CdBeSeTe (P3m1) was studied in PBE, where its volume equals 26 Å³ per atom.
Within LDA, PbSi2S (Cm) is found to have a volume of 23 Å³ per atom.
SrHf7 (Pmm2) (+0.75% biaxial strain in the (001) plane) was studied in BLYP, where its volume equals 25 Å³ per atom.
Within r²SCAN, Y2VPO8 (I-4m2) (-2% biaxial strain in the (001) plane) is found to have a volume of 12 Å³ per atom.
CoPt3Si4 (Pm) was studied in PET-OMat-S (machine-learned potential), where its volume equals 14 Å³ per atom.
Within PBE, BiGaO3 (R-3c) is found to have a volume of 12 Å³ per atom.
SnSi7 (R3) was studied in LDA, where its volume equals 19 Å³ per atom.
Within PBE, tantalum(V) oxide (Ta2O5) (Cmmm) (started as Cmmm) is found to have a volume of 14 Å³ per atom. In experiments on Ta2O5 (Pmmm), the volume is 12.73 Å³/atom (diffraction).
Within LDA, ordered W0.5Mo0.5SSe (P-6m2) (+1.5% biaxial strain in the (0001) plane) is found to have a volume of 19 Å³ per atom.
Within PET-OMat-S (machine-learned potential), Sr2MoCrO6 (P4/mmm) (remark: not the ground state) is found to have a volume of 13 Å³ per atom.
Within AM05, ordered Sn0.1Si0.4Ge0.5 (I-4) is found to have a volume of 23 Å³ per atom.
NaKNiF4 (I4mm) was studied in PET-OMat-S (machine-learned potential), where its volume equals 15 Å³ per atom.
Cs5NaSe3 (P-62m) was studied in PET-OMAD-S (machine-learned potential), where its volume equals 44 Å³ per atom.
Al4SbAs3 (P-43m) was studied in rSCAN, where its volume equals 24 Å³ per atom.
Within PBE, tricopper germanide (Cu3Ge) (P-6m2) (+1.5% biaxial strain in the (0001) plane) is found to have a volume of 14 Å³ per atom.
Within PET-OMAD-S (machine-learned potential), 3C-carborundum (F-43m) is found to have a volume of 10 Å³ per atom. In the lab, it shows a volume of 10.35 Å³/atom (diffraction).
GaAl2PAs2 (P3m1) was studied in PBEsol+D3, where its volume equals 22 Å³ per atom.
Within LAK, PtBi2 (P-3m1) is found to have a volume of 31 Å³ per atom. In experiments on PtBi2 (Pa-3), the volume is 25.08 Å³/atom (diffraction).
Within PBE+U, trisodium hexafluorochromate (Na3CrF6) (P2_1/c) is found to have a volume of 13 Å³ per atom. As measured, it has a volume of 12.39 Å³/atom (diffraction).
ordered CuGa0.5Al0.5O2 (P-3m1) was studied in PBE, where its volume equals 11 Å³ per atom.
Within r²SCAN, ordered W0.75Mo0.25O3 (Cm) (+2.4% uniaxial strain along [100]) is found to have a volume of 14 Å³ per atom.
Sr2HfSnO6 (Fm-3m) was studied in r²SCAN+D3(BJ)-ATM, where its volume equals 14 Å³ per atom.
Within MACE-MPA-0 (machine-learned potential), pyrite-type nickel disulphide (Pa-3) is found to have a volume of 15 Å³ per atom. As measured, it has a volume of 15.33 Å³/atom (diffraction).
Within LDA, ordered In0.25Ga0.75Se0.75S0.25 (P3m1) is found to have a volume of 24 Å³ per atom.
ordered K0.5Rb0.5BiF4 (P2/m) was studied in PBEsol, where its volume equals 18 Å³ per atom.
Within PW91, rock-salt titanium mononitride is found to have a volume of 10 Å³ per atom. Measurements on TiN (Fm-3m) find a volume of 9.51 Å³/atom (diffraction).
Co7SnO12 (R-3) was studied in PBE+U, where its volume equals 9 Å³ per atom.
In2GaAs3 (P3m1) was studied in PET-OMat-S+D3(BJ) (machine-learned potential), where its volume equals 27 Å³ per atom.
IrNi2RuSi4 (Pm) (at 6 GPa) was studied in PBEsol, where its volume equals 12 Å³ per atom.
Within PBEsol, NaCl-type indium(III) arsenide is found to have a volume of 23 Å³ per atom. Experimentally, InAs (F-43m) has a volume of 27.79 Å³/atom (diffraction).
Within PET-MAD-S 1.6 (machine-learned potential), Y2Al3N5 (Immm) is found to have a volume of 11 Å³ per atom.
Within BLYP, ordered Mg0.5Zn0.5O (R-3m) (-3% biaxial strain in the (0001) plane) is found to have a volume of 10 Å³ per atom.